{"compound": "forsterite (magnesium orthosilicate)", "system": "using the r²SCAN-relaxed structure", "experiment": "optical gap = 7.5 eV (forsterite, single crystal, onset of absorption, possibly excitonic, band gap may be higher, optical transmission)", "method": "an optimally tuned hybrid", "calculated band gap [eV]": 8.65}
{"compound": "cubic barium fluoride", "experiment": "zone-centre LO phonon = 319 cm⁻¹ (fluorite)", "method": "HSE06+D3", "highest phonon frequency as q → 0 including the nonanalytic term [1/cm]": 347, "LO phonon frequency at Γ [1/cm]": 347}
{"compound": "zircon-type LuVO4", "space_group": "I41/amd", "experiment": "volume = 12.80 Å³/atom (298 K, diffraction)", "method": "LAK", "volume [Å³/atom]": 13.0}
{"compound": "L12 PdCu3", "method": "OFR2", "formation energy per atom [eV per atom]": -0.10}